Task: estimate the r2SCAN meta-GGA result for the neutral V_{P} defect (next to 2 Al and 2 Ga) in Al₄Ga₃P₇ (R3, No. 146) (simulation box of 28 atoms).
Answer: total spin moment ms of the cell 1 μ_B and maximum atom-resolved spin moment 0.138 μ_B

When CrSiTe3 (R-3) is measured, the ordered moment is 2.86 μB (layered rhombohedral, single crystal, for Cr, 2 K, dc magnetization).
Q: What does r²SCAN+D3(BJ) give for CrSiTe3 (R-3)?
A: The maximum atom-resolved spin moment is 3.318 μ_B.

Q: What does HSE12s give for the (110) surface of AuPb3 (I-42m) (8.5 Å film) (remark: doubtful)?
A: The density of states within about 0.2 eV of the Fermi energy is 0.522 states/eV per atom.

Q: What does r²SCAN+rVV10 give for the Co_{Al} defect in AlCdAgTe₃ (Cm, No. 8) (1 out of 6)?
A: The energy of substitution is 1.71 eV.